Calculated properties

Formula	Space group	System	lab value	Theory	Calculated band gap [eV]
copper(III) oxide (010) surface	Fdd2	5.9 Å thick	-	HLE16	0.20
D024 TiPt3	P63/mmc	(0001) surface, 11.2 Å film	-	HSE06	0.00
Bi₃K₄SbS₄Se₄	Cm	-	-	r2SCAN	1.29
Pd₂BaP₄	I4/mmm	-	-	HSE06	0.00
Y₂AsSb	-	(11-20)-oriented film, thickness t ≈ 8 Å (ordered-cell indices), Lu substitution at the outermost Y sites	-	HSE06	0.33
Zn₄BeS₅ (100) surface	I-4m2	5.6 Å thick	-	HSE06	3.04
BiInSe₂	Cm	-	-	HSE06	0.89
Hf3TiBi2P2	P3m1	(11-20) surface, 9.4 Å film	-	r2SCAN	0.00
Ge₂SnCl₄F₄	C2/m	-	-	HSEsol	3.13
AlLa	Cmcm	-	band gap 0 eV (a metal, no gap)	HSE06	0.00
La2Ni2Ga	C2/c	(010) surface, 5.5 Å film	-	HSE06	0.00
Si₃C₂Ge (100) surface	Pmn2₁	4.7 Å thick	-	HSE06	0.00